Benchmark for C4O4N2SBr2 (C2/c)

Volume. Calculations give 16.65 Å³/atom with r²SCAN+D4. Measurements give 17.30 Å³/atom (296 K, diffraction).